First-principles data

| formula | symmetry | system | method | remark | result | experimental value |
|---|---|---|---|---|---|---|
| HfZr5Se6 | P-62m, No. 189 | - | DFT-r2SCAN | - | cell volume per atom 22.6 Å³ per atom | - |
| CrSiO3 | Pmma | - | DD-r²SCANH | not the ground state | highest spin magnetic moment among all atomic sites 3.742 μ_B | - |
| SnTa2Te5Se | Cm, No. 8 | - | rVV10 | - | enthalpy of formation -0.25 eV atom⁻¹ | - |
| CO2 | P42/mnm, No. 136 | at p = 1.5 GPa | rVV10 | - | cell volume per atom 12.6 Å³ per atom | CO2 (Pa-3) at ambient pressure: volume 14.82 Å³/atom (150 K, diffraction) |
| CoGa2Al6 | P-62m | - | DFT-PBEsol | - | c33 97.79 GPa; c44 44.50 GPa; ν_VRH 0.284; longitudinal wave speed cL in a polycrystal 5.898 km/s; polycrystalline shear wave velocity 3.238 km/s; elastic-constant Debye temperature TD 430.2 K | - |
| YPo | Fm-3m | - | SOGGA11 | - | DOS within ~0.2 eV of EF 0.652 states/eV per atom; ⟨vF⟩ 7.162 10⁵ m/s | - |
| Rb2GeBr2I2 | I4/mmm | +2% biaxial strain in the (001) plane, other dimensions held | DFT-HSE06 | - | mean nearest-neighbour distance 3.137 Å; shortest Ge–X distance (X in the first shell) 2.823 Å; longest Ge bond length in the first coordination shell 3.002 Å | - |
| CsFeF6 | R-3, No. 148 | - | PET-OMat-S (machine-learned potential) | - | c44 4.48 GPa; ν_VRH 0.304; longitudinal wave speed cL in a polycrystal 2.429 km/s; polycrystalline shear wave velocity 1.288 km/s; elastic-constant Debye temperature TD 161.5 K | - |
| HgCd2Te3 | Imm2, No. 44 | - | DFT-PBEsol | - | crystal density 6.513 g/cm^3; mean nearest-neighbour distance 2.813 Å; length of lattice vector a 4.603 Å; lattice constant b 13.79 Å; c lattice constant 6.492 Å; average of the 4 shortest interatomic distances from the Cd site 2.812 Å | - |
| MoWCo4Ni2 | Cmmm, No. 65 | +2.4% biaxial strain parallel to (010), zero out-of-plane strain | DFT-HSE06 | - | DOS within ~0.2 eV of EF 0.550 states/eV per atom; E_strain 24.19 meV atom⁻¹; half-trace of the in-plane stress tensor (compression negative) 13.59 GPa | - |
| SrCaAgMg | P21/m, No. 11 | - | DFT-PBEsol | - | crystal density 3.516 g/cm^3; mean nearest-neighbour distance 3.037 Å | - |
| TaV5Rh2 | P-4m2, No. 115 | (001) plane strained biaxially by +2% | DFT-PBEsol | - | cell volume per atom 14.2 Å³ per atom | - |
| CdFe3O4 | R-3m | - | PBEsol+SOC | - | highest spin magnetic moment among all atomic sites 3.441 μ_B; maximum absolute site-resolved orbital moment m_orb 0.107 μ_B | - |
| In3Al4AsBi6 | R3m, No. 160 | uniaxial [0001] strain of +0.8% | DFT-r2SCAN | - | average transverse strain -0.175 % | - |
| PbRuO3 | P21/m | at 2 GPa | DFT (LDA) | doubtful | effective mass of electrons 1.06 m_e | - |
| BaAuZn2Ge | I4mm, No. 107 | - | MACE-MPA-0 (machine-learned potential) | - | minimum optical phonon frequency ω_min at the Γ point (imaginary modes negative) 58.53 cm⁻¹ | - |